Simulation summary

We ran rVV10 on CdSn5Se6 (Cmm2) and found that its mean atomic volume is 29 Å³ per atom. When CuPt-ordered In2AsSb is calculated with PBE+D3(BJ), the mean atomic volume is 32 Å³ per atom. We ran DFT-PBEsol on LaAuAl3 (I4mm) (at 6 GPa) (remark: without LO-TO splitting) and found that its highest Γ-point phonon frequency is 382 cm-1. We ran DFT-PBEsol on CaMn4O8 (R-3m) and found that its electronic density of states near the Fermi level (within about 0.4 eV) is 0.389 states/eV per atom, its spin polarization near the Fermi level is -99.10 % and its maximum spin magnetic moment on a single atom is 2.398 Bohr magnetons. When α-Si3N4 ((0001) plane strained biaxially by -2.4%) is calculated with PBE+D3(BJ), the computed minimum direct energy gap is 5.188 eV. Experiment gives unstrained Si3N4 (P31c) an optical gap of 5.6 eV (powder, diffuse reflectance edge). We ran PBE+D3 on In4P2AsSb (R3m) ((0001) plane strained biaxially by -0.8%) and found that its computed bandgap is 0.0 eV. We ran rev-vdW-DF2 on PbSnCTe (R3m) and found that its ρ_calc is 7.727 g/cm^3, its mean distance to the closest neighbouring atom is 2.400 Å, its length of lattice vector a is 3.518 Å, its unit-cell edge length c is 28.00 Å and its average nearest-neighbor distance at the 3-coordinate Te site is 3.313 Å. We ran DFT-PBE on TiWO5 (Amm2) and found that its E_form is -2.4 eV/atom. We ran DFT-PBEsol on GeF2 (P4_12_12) and found that its computed minimum direct energy gap is 4.249 eV. When zincblende AlP is calculated with GFN1-xTB (tight binding) (remark: without LO-TO splitting), the highest Γ-point phonon frequency is 369 cm-1. In the lab, it shows a zone-centre TO phonon of 440 cm⁻¹ (zincblende). When SrHg2SnO5 (P3m1) is calculated with PBE+D3(BJ), the mean atomic volume is 14 Å³ per atom. When ScTaS2 (P-3m1) ((11-20) plane strained biaxially by +4.5%) is calculated with SevenNet-l3i5 (machine-learned potential), the elastic strain energy is 47.49 meV per atom and the mean in-plane stress σ∥ (positive = tensile) is 9.502 GPa. We ran DFT-PBE on Zn2SSe (P3m1) ((0001) plane strained biaxially by -4.5%) and found that its electron effective mass is 0.14 m_e. We ran DFT-PBE on PdNiAg2 (Pmmm) (ferromagnetic (100) planes stacked antiferromagnetically) and found that its mean atomic volume is 15 Å³ per atom. We ran DFT-PBEsol on SrCa3Zn2P4 (Amm2) and found that its mean atomic volume is 26 Å³ per atom. When Ag2Al2Se3Te (C2) is calculated with PET-MAD-S 1.6+D3(BJ) (machine-learned potential), the lowest optical phonon frequency at Γ (imaginary shown as negative) is 26.35 cm-1. We ran PBEsol+D3(BJ) on Ga2AlAs3 (P3m1) and found that its Hill-averaged shear modulus GH is 42.15 GPa, its isotropic Young's modulus in the Voigt–Reuss–Hill (VRH) scheme is 106.4 GPa, its second-order elastic constant C11 is 138.6 GPa, its second-order elastic constant C12 is 46.65 GPa and its second-order elastic constant C13 is 37.81 GPa. We ran DFT-PBE on Cs2PdC2 (P-3m1) (at 1 GPa) and found that its length of lattice vector a is 5.627 Å, its unit-cell edge length c is 5.291 Å, its ρ_calc is 4.535 g/cm^3, its mean distance to the closest neighbouring atom is 2.229 Å, its shortest bond length from Pd to its first coordination sphere is 2.011 Å and its longest Pd–neighbour distance in the first coordination sphere is 2.011 Å. Measurements on Cs2PdC2 (P-3m1) at ambient pressure find a = 5.633 Å (X-ray powder diffraction). We ran DFT-PBEsol on InAl2BP4 (P3m1) (+0.75% uniaxial strain along [0001]) and found that its lowest optical phonon frequency at Γ (imaginary shown as negative) is 50.70 cm-1. When HfSnSe4 (Cmmm) is calculated with DFT-PBEsol, the mean atomic volume is 26 Å³ per atom. When Ce2SnSiO8 (I-4m2) is calculated with SevenNet-0 (machine-learned potential) (remark: without LO-TO splitting), the highest Γ-point phonon frequency is 821 cm-1. We ran PBEsol+D3 on a 2D slab of InSb3Se6 (remark: doubtful: it includes the strain energy of another functional's geometry) and found that its E_form is -0.3 eV/atom. When YInAl2O6 (R32) is calculated with HSE06@PBE, the computed minimum direct energy gap is 3.951 eV. When HfSiO4 (Imm2) (at 7.5 GPa) is calculated with DFT (LDA), the computed bandgap is 4.5 eV. In the lab, HfSiO4 (amorphous) at ambient pressure shows a band gap of 6.0 eV. When VHf2S2Se4 (C2/m) is calculated with DFT (r2SCAN) (remark: doubtful: a missing or small moment may come from starting with too little spin, or none), the electronic density of states near the Fermi level (within about 0.2 eV) is 0.531 states/eV per atom. When Co3NiSi8 (R-3m) (at 20 GPa) is calculated with MS2, the electronic density of states near the Fermi level (within about 0.4 eV) is 0.233 states/eV per atom. We ran DFT (r2SCAN) on MgAl3B8 (Pmmm) and found that its lowest optical phonon frequency at Γ (imaginary shown as negative) is 221.6 cm-1. We ran DFT-PBE on B1 MgO (at 6 GPa) and found that its reciprocal of the direction-averaged inverse hole effective mass is 0.864 m_e. When BaHgTe2 (R-3m) is calculated with PET-MAD-S 1.6 (machine-learned potential), the E_form is -1.0 eV/atom. When zincblende SnC (F-43m) is calculated with rev-vdW-DF2, the ρ_calc is 6.668 g/cm^3, the mean distance to the closest neighbouring atom is 2.195 Å, the length of lattice vector a is 5.069 Å and the shortest interatomic distance involving Sn is 2.195 Å. When Sn2S3Se (P-3m1) is calculated with MACE-MPA-0 (machine-learned potential) (remark: doubtful: it includes the strain energy of another functional's geometry), the E_form is -0.1 eV/atom. When InGaO3 (R3c) (uniaxially strained by +4.5% along [0001]) is calculated with DFT-PBEsol, the mean atomic volume is 11 Å³ per atom. In the lab, unstrained InGaO3 (P63/mmc) shows a volume of 11.42 Å³/atom (diffraction).